LaZrB4 (P6/mmm)
functional: DFT-LDA
frequency of the lowest Γ-point optical mode (negative values denote imaginary frequencies): 145.8 cm⁻¹

GdIr2Ga2 (I4/mmm), -1% uniaxial strain along [001]
functional: MS-B86bl
mean atomic volume: 17.7 A^3/atom

monoclinic Cd1 Pb1 Se4 Sn2 (P2/m), uniaxial strain ∥ [100]: -0.75%
functional: r²SCAN
cell parameter a: 7.246 angstrom
b: 4.242 angstrom
unit cell dimension c: 7.370 angstrom
volumetric mass density: 6.785 g/cm^3
⟨d<sub>NN</sub>⟩: 2.952 angstrom
distance from tin to the closest atom in its first coordination shell: 2.949 angstrom

rhombohedral Bi1 Ge1 Te3 (R-3), uniaxial strain ∥ [1-100]: +1.5%
functional: r²SCAN
calculated direct band gap: 0.603 eV

monoclinic Ge2 N3 P1 (P2<sub>1</sub>)
functional: PET-OMAD-S (machine-learned potential)
remark: doubtful: it relaxed to a cell whose proportions differ from the given one's by over 8%
ΔH<sub>f</sub>: 0.22 eV/atom

NiAs-type CoS
functional: GGA-PBEsol
ΔH<sub>f</sub>: -0.43 eV/atom
experiment: formation enthalpy = -20.2 kcal/mol (298 K)

AgCuAl2S4 (I-4)
functional: GGA-PBEsol
total (electronic + ionic) dielectric constant: 8.6

hexagonal Ag2 Al3 Sr1 (P6/mmm)
functional: r²SCAN
mean atomic volume: 20.2 A^3/atom

monoclinic Br2 O2 Pb2 Sr1 (C2/m)
functional: r2SCAN+rVV10
mean atomic volume: 25.3 A^3/atom

tetragonal Co1 Ga1 Ni1 Ti1 (I-4m2), at 4 GPa
functional: HSE
frequency of the lowest Γ-point optical mode (negative values denote imaginary frequencies): 181.4 cm⁻¹

cubic Al1 Ga3 N4 (P-43m), +2.4% (001) biaxial strain
functional: DFT-LDA
calculated direct band gap: 2.184 eV
experiment: Al1 Ga3 N4 (alloy, P63mc): band gap = 3.95 eV (film, 106 nm, 300 K, spectroscopic ellipsometry)

Cs3SeO4H (P-43m), on the lattice of Cs3SO4H
functional: r²SCAN
remark: without LO-TO splitting
ω<sub>max</sub>(Γ): 856 cm⁻¹

rhombohedral Ga1 In1 O4 Zn1 (R3m), at 2.5 GPa
functional: r²SCAN
cell parameter a: 3.296 angstrom
unit cell dimension c: 25.64 angstrom
volumetric mass density: 6.482 g/cm^3
⟨d<sub>NN</sub>⟩: 1.972 angstrom
distance from oxygen to the closest atom in its first coordination shell: 1.903 angstrom
maximum first-shell O–neighbour separation r<sub>max</sub>: 2.183 angstrom
experiment: Ga1 In1 O4 Zn1 (R-3m): density = 6.1 g/cm³ (single crystal, epitaxial film, X-ray reflectivity)

orthorhombic Mo1 N1 Nb1 (Pmn2<sub>1</sub>)
functional: GGA-PBEsol
frequency of the lowest Γ-point optical mode (negative values denote imaginary frequencies): 134.0 cm⁻¹
electron-phonon mass enhancement parameter λ: 0.838
electron MFP at 300 K: 2.626 nm

hexagonal As1 Ba1 (P-6m2)
functional: PET-OMAD-S (machine-learned potential)
VRH shear modulus G: 14.54 GPa
isotropic Young's modulus in the Voigt–Reuss–Hill (VRH) scheme: 37.87 GPa
C11: 59.99 GPa
C12: 36.68 GPa
C13: 16.66 GPa
C33: 41.06 GPa

orthorhombic Cs1 O6 Rb1 (Cmmm)
functional: r²SCAN
mean atomic volume: 19.7 A^3/atom

hexagonal N2 Nb1 Y1 (P6<sub>3</sub>/mmc)
functional: GGA-PBEsol
calculated bandgap: 0.00 eV

monoclinic O8 Ta2 W1 (Cm), +2.25% biaxial strain parallel to (001), zero out-of-plane strain
functional: GGA-PBEsol
remark: without LO-TO splitting
ω<sub>max</sub>(Γ): 885 cm⁻¹

TaWZr2C4 (P2/m), on the lattice of TaWV2C4
functional: GGA-PBEsol
electron-phonon mass enhancement parameter λ: 0.469
electron MFP at 300 K: 8.443 nm

monoclinic Ir7 Ni1 Ta4 (C2/m)
functional: GGA-PBEsol
N(E) within ~0.4 eV of E<sub>F</sub>: 0.582 states/eV per atom
VRH shear modulus G: 144.1 GPa
isotropic Young's modulus in the Voigt–Reuss–Hill (VRH) scheme: 375.6 GPa
highest zone-center phonon frequency of the computed cell: 208.5 cm⁻¹
excess enthalpy over a mechanical mixture of Cmmm TaIr<sub>2</sub> and Cmmm TaNi<sub>2</sub>: -6.023 meV/atom
Poisson's ratio (Voigt–Reuss–Hill average): 0.303

trigonal Al2 Ga3 P6 Tl1 (P3m1)
functional: HISS
calculated bandgap: 1.63 eV

Sn7C (P-43m), +3% shear strain between [001] and [110]
functional: HSE
N(E) within ~0.2 eV of E<sub>F</sub>: 0.178 states/eV per atom
E<sub>strained</sub> − E<sub>unstrained</sub>: 2.667 meV/atom
σ<sub>shear</sub>: 0.996 GPa

SnO (Pmn21), +1.2% shear strain between [100] and [001]
functional: DFT-LDA
frequency of the lowest Γ-point optical mode (negative values denote imaginary frequencies): 100.1 cm⁻¹

rhombohedral Al2 As1 P1 (R3m)
functional: B3PW91
calculated direct band gap: 3.450 eV

tetragonal Co2 Ge1 Ni2 Si1 (P4mm)
functional: r²SCAN
remark: doubtful; without LO-TO splitting
ω<sub>max</sub>(Γ): 441 cm⁻¹

β-As2Te3 (R-3m), +1.6% biaxial strain in the (0001) plane
functional: r2SCAN+D3(BJ)
out-of-plane strain ε<sub>⊥</sub> for the (0001) orientation: -2.028 %

tetragonal In1 Ni1 Si2 Y1 (I-4m2)
functional: MACE-MPA-0 (machine-learned potential)
frequency of the lowest Γ-point optical mode (negative values denote imaginary frequencies): 53.39 cm⁻¹

cubic C3 Ge1 Hf4 (Pm-3m)
functional: WC
N(E) within ~0.4 eV of E<sub>F</sub>: 0.168 states/eV per atom

orthorhombic Au1 Ba1 Mg2 (Cmcm)
functional: HSE
ΔH<sub>f</sub>: -0.46 eV/atom

Cd2Zn2SeS3 (C2)
functional: GGA-PBEsol
mean atomic volume: 22.5 A^3/atom

tetragonal C4 Ge1 Si3 Ta2 (I-4m2), -1.5% (110) biaxial strain
functional: HSE
N(E) within ~0.2 eV of E<sub>F</sub>: 0.396 states/eV per atom
E<sub>strained</sub> − E<sub>unstrained</sub>: 4.762 meV/atom
mean in-plane normal stress in the tension-positive convention: -3.795 GPa

Ni2CuSn (I-4m2)
functional: r²SCAN
mean atomic volume: 13.0 A^3/atom
experiment: Ni2CuSn (Fm-3m): volume = 13.05 Å³/atom (diffraction)